| formula | space group | case | method | result | experiment |
|---|---|---|---|---|---|
| CaFeIrSi₂ | I-4m2 | (001) face, same orientation, cut at a different position | DFT (r2SCAN) | surface energy per unit area 1.43 J/m^2 | - |
| LiSi8BO18 | P1 | - | DFT (r2SCAN) | magnetization M 0.00 μB per atom | - |
| PRb₃Se₄ | Pnma | - | r2SCAN+rVV10 | mean atomic volume 32.8 A^3/atom | - |
| TlBF4 | Pnma | - | G0W0@r2SCAN | computed G₀W₀ quasiparticle band gap 9.35 eV | - |
| Zn2ScO2N | P-3m1 | - | HSE06+D3 | energy above the convex hull of competing phases 26 meV atom⁻¹ | - |
| CTa₂Te₂ | P-3m1 | - | DFT (r2SCAN) | mean atomic volume 20.5 A^3/atom | - |
| RhMg (B2) at Mg richness 0.75 | - | - | Our DFT code (PBE, five facets) | work function (mean) 3.05 eV; mean surface stress τ -0.0738 N/m | - |
| F₆LiNaTi | P312 | (11-22) face, against: InP | r2SCAN+rVV10 | ionization energy calculated with the slab's functional 10.30 eV; electron affinity (EA) from the exchange-correlation functional used for the slab 4.72 eV | - |
| negatively charged NV center in cubic SiC strained by (+2%, +2%, +2%) with ¹³C and ²⁹Si abundances of 3% and 4.7% | - | - | r2SCAN hyperfine tensors | number of nuclear memories per center 1.11 | - |
| FeNbO₆Ra₂ | I4/mmm | - | DFT (r2SCAN) | E_form -2.75 eV atom⁻¹ | - |
| Al₃Ge₃Ti₁₀ | P-62m | - | DFT (r2SCAN) | mean atomic volume 16.5 A^3/atom | - |
| BaGe₃Rh | I4mm | (112) face | DFT (r2SCAN) | surface energy per unit area 0.84 J/m^2 | - |
| Pt on P-terminated GaP(110) | - | - | Our DFT code (PBE) | n-type barrier height φ_Bn 1.04 eV; log10 DOS at mid-gap 13.87 per eV and cm²; work of separation 1.29 J/m^2 | - |
| N₄Zr₃ | P6₃/m | - | DFT (r2SCAN) | mass density 5.21 g/cm³; cohesive energy 6.85 eV atom⁻¹ | N4Zr3 (cubic (c-N4Zr3), I-43d): density 7.15 g/cm³ |
| Rh2(bicyclopentanedicarboxylate)(difluoroterephthalate)(tetrazine) | - | - | Our DFT code (PBE-D3) | energy released on binding CF₄ 19.1 kJ/mol; energy released on binding NF₃ 17.7 kJ/mol; mass density 1.01 g/cm³; maximum diameter of a sphere that can diffuse through 4.8 angstrom | - |
| HgSnAs2 | I-42d | - | r2SCAN+rVV10 | magnetization M 0.00 μB per atom | - |
| CuInSe₂ grown at 600 °C (anion share 1, Cu share 0.7) with Li at a doping level of 10^18 cm⁻³ | - | - | HSE with 33% exact exchange | log10 hole carrier concentration (cm-3) 18.86; acceptor ionization energy 0.0386 eV; compensating charge density (log10 of the value in cm⁻³) 16.58; dopant supersaturation -0.658 eV | - |
| CuK₂P | Cmcm | - | hybrid DFT (HSE06) | computed E_g 1.88 eV | - |
| AsPd₅Tl | P4/mmm | - | DFT (r2SCAN) | E_form -0.38 eV atom⁻¹ | - |
| GaLiO₄Zn₂ | Cmc2₁ | - | DFT (r2SCAN) | E_form -1.92 eV atom⁻¹ | - |
| diamond C(111):H surface | - | - | VASP (PBE) | energy of grafting 0.000 eV per site; E_ea -0.868 eV | - |
| InAsO3 | R-3 | - | vdW-DF3-opt2 | mean atomic volume 15.2 A^3/atom | - |
| HfTa | Pm-3m | - | DFT-PBE | mass density 14.87 g/cm³; energy above the convex hull of competing phases 200 meV atom⁻¹; cohesive energy 7.07 eV atom⁻¹; total density of states (TDOS) at E_F 2.06 per eV per atom | - |
| Co₂PbZr | Fm-3m | - | DFT (r2SCAN) | mass density 10.80 g/cm³; energy above the convex hull of competing phases 104 meV atom⁻¹; cohesive energy 4.59 eV atom⁻¹; total density of states (TDOS) at E_F 0.20 per eV per atom | - |
| ZnF2 | I-42d | - | DFT (r2SCAN) | mean atomic volume 23.4 A^3/atom | ZnF2 (P42/mnm): volume 11.56 Å³/atom (293 K, diffraction) |
| B₄ReSc | Cmmm | - | DFT (r2SCAN) | mean atomic volume 9.7 A^3/atom | - |
| HfNF | R-3m | (0001) surface | r2SCAN+rVV10 | surface energy per unit area 0.69 J/m^2 | - |
| Zr5Ir3Si | P63/mcm | (10-11) surface | DFT (r2SCAN) | surface energy per unit area 1.57 J/m^2 | - |
| GaGd₂Ni₄P₃ | P4mm | - | DFT (r2SCAN) | mass density 8.07 g/cm³; energy above the convex hull of competing phases 44 meV atom⁻¹; cohesive energy 4.94 eV atom⁻¹; total density of states (TDOS) at E_F 0.38 per eV per atom | - |
| AsNbRu | Pnma | - | DFT (r2SCAN) | magnetization M 0.00 μB per atom | - |
| CuLaPb₂Pt | P4/nmm | - | DFT (r2SCAN) | mean atomic volume 23.7 A^3/atom | - |
| BiLiO₆Te | R3 | - | hybrid DFT (HSE06) | computed E_g 2.77 eV | - |